Simulation summary

- Sr$_2$Pb$_3$O$_8$ (C2/m): DFT-PBEsol (remark: doubtful) directionally averaged hole effective mass (harmonic mean) 4.437 m₀
- CaTiH$_6$ (R$\bar{3}$m): TASK directionally averaged hole effective mass (harmonic mean) 0.279 m₀
- CdMnTe2 (Cm), -1% biaxial strain in the (001) plane: DFT-r2SCAN directionally averaged hole effective mass (harmonic mean) 0.348 m₀, largest atomic spin magnetic moment 4.371 μB, energy relative to the unstrained structure 1.470 meV per atom, avg. in-plane stress (+ = tension) -0.735 GPa
- LaAgOSe (P4/nmm): DFT-r2SCAN directionally averaged hole effective mass (harmonic mean) 0.537 m₀, Voigt–Reuss–Hill shear modulus 36.56 GPa, Hill Young's modulus E$_H$ 94.21 GPa, elastic constant C$_{11}$ 146.4 GPa, elastic constant C$_{12}$ 53.50 GPa
- C$_5$H$_5$BrClN (Pca2$_1$), pressurized to 1.5 GPa: DFT (LDA) (remark: doubtful) directionally averaged hole effective mass (harmonic mean) 3.271 m₀
- CO$_2$ (Pbcn), pressurized to 6 GPa: DFT (LDA) (remark: doubtful) directionally averaged hole effective mass (harmonic mean) 1.916 m₀
- MgHgZn$_2$S$_4$ (I$\bar{4}$2m): DFT-PBEsol directionally averaged hole effective mass (harmonic mean) 0.390 m₀
- SrYAgSe$_3$ (Cmcm), (100)-plane biaxial strain: +1.5%: DFT-PBEsol directionally averaged hole effective mass (harmonic mean) 0.364 m₀, energy relative to the unstrained structure 3.045 meV per atom, avg. in-plane stress (+ = tension) 1.335 GPa
- Pb3STe2 (Immm), -1.5% biaxial strain in the (010) plane: mTASK (remark: doubtful) directionally averaged hole effective mass (harmonic mean) 0.137 m₀
- Se (C2/c): r2SCAN+D3(BJ) directionally averaged hole effective mass (harmonic mean) 1.484 m₀; vs experiment: Se (trigonal, P3121): hole mass = 1.4 m_e (density-of-states)
- Sn$_3$GeO$_8$ (Pmmm), +1% equibiaxial strain in (010), other strain components zero: DFT (LDA) directionally averaged hole effective mass (harmonic mean) 1.669 m₀
- Li$_2$CrBr$_4$ (C2/m), (010)-plane biaxial strain: +1.6%: DFT-r2SCAN (remark: doubtful) directionally averaged hole effective mass (harmonic mean) 3.603 m₀
- Sr$_3$RhC$_3$P$_2$N (Pm): DFT-r2SCAN (remark: doubtful: the gap is so narrow that the bands may be inverted) directionally averaged hole effective mass (harmonic mean) 0.596 m₀
- PbZn$_6$Te$_7$ (R3m): DFT-PBEsol directionally averaged hole effective mass (harmonic mean) 0.313 m₀
- C$_6$H$_{12}$Se$_2$ (P$\bar{1}$): rVV10 (remark: doubtful) directionally averaged hole effective mass (harmonic mean) 3.698 m₀
- ScAuLiAl (F$\bar{4}$3m): DFT-PBEsol directionally averaged hole effective mass (harmonic mean) 0.426 m₀, Voigt–Reuss–Hill shear modulus 62.72 GPa, Hill Young's modulus E$_H$ 155.5 GPa, elastic constant C$_{11}$ 147.9 GPa, elastic constant C$_{12}$ 75.27 GPa
- R-Nb$_2$O$_5$, ε_[001] = +2.4%, uniaxial: DFT-HSE06 (remark: doubtful) directionally averaged hole effective mass (harmonic mean) 1.913 m₀
- Al$_5$P$_2$AsSb$_2$ (Imm2), pressurized to 1.5 GPa: DFT-PBEsol directionally averaged hole effective mass (harmonic mean) 0.247 m₀
- ScGeTaO$_6$ (P4$_2$nm): mBJ directionally averaged hole effective mass (harmonic mean) 2.165 m₀
- PbMnCdF$_6$ (P312): BEEF-vdW directionally averaged hole effective mass (harmonic mean) 3.504 m₀, largest atomic spin magnetic moment 4.578 μB
- WAlO$_4$ (C2/m): DFT-PBEsol (remark: doubtful) directionally averaged hole effective mass (harmonic mean) 4.654 m₀
- Li$_8$SnGeO$_8$ (Amm2): rMGGAC directionally averaged hole effective mass (harmonic mean) 1.747 m₀
- Al$_6$Se$_5$S (P3m1): r2SCAN+D4 directionally averaged hole effective mass (harmonic mean) 0.551 m₀
- CuAu-type CuGaS$_2$: WC directionally averaged hole effective mass (harmonic mean) 0.322 m₀, Voigt–Reuss–Hill shear modulus 35.32 GPa, Hill Young's modulus E$_H$ 93.50 GPa, elastic constant C$_{11}$ 143.8 GPa, elastic constant C$_{12}$ 47.38 GPa; vs experiment: CuGaS2 (I-42d): hole mass = 0.69 m_e (single crystal, Hall-effect analysis)
- YBiO$_4$ (I4$_1$/amd): mBJ (remark: doubtful) directionally averaged hole effective mass (harmonic mean) 1.313 m₀
- Ca$_2$LaTaO$_6$ (R$\bar{3}$): SOGGA directionally averaged hole effective mass (harmonic mean) 2.761 m₀, Voigt–Reuss–Hill shear modulus 63.00 GPa, Hill Young's modulus E$_H$ 163.4 GPa, elastic constant C$_{11}$ 249.1 GPa, elastic constant C$_{12}$ 116.6 GPa
- SrMnTeO$_6$ (P312): LDA+U directionally averaged hole effective mass (harmonic mean) 2.872 m₀, largest atomic spin magnetic moment 2.949 μB
- Cs$_3$VO$_4$ (Imm2), using the Cs$_3$TaO$_4$ cell parameters: DFT-r2SCAN (remark: doubtful) directionally averaged hole effective mass (harmonic mean) 4.627 m₀
- TeAsI (P2$_1$/m), (100)-plane biaxial strain: +2.4%: r2SCAN+D3(BJ) directionally averaged hole effective mass (harmonic mean) 0.619 m₀, energy relative to the unstrained structure 5.902 meV per atom, avg. in-plane stress (+ = tension) 1.162 GPa
- zircon-type LuVO$_4$, (001)-plane biaxial strain: +3%: DFT-PBEsol directionally averaged hole effective mass (harmonic mean) 4.463 m₀, energy relative to the unstrained structure 16.39 meV per atom, avg. in-plane stress (+ = tension) 6.760 GPa
- CsRb$_2$AsO$_4$ (I$\bar{4}$2m): DFT-r2SCAN (remark: doubtful) directionally averaged hole effective mass (harmonic mean) 4.123 m₀
- Ag$_2$CaI$_4$ (C2/m): DFT-r2SCAN (remark: doubtful) directionally averaged hole effective mass (harmonic mean) 0.612 m₀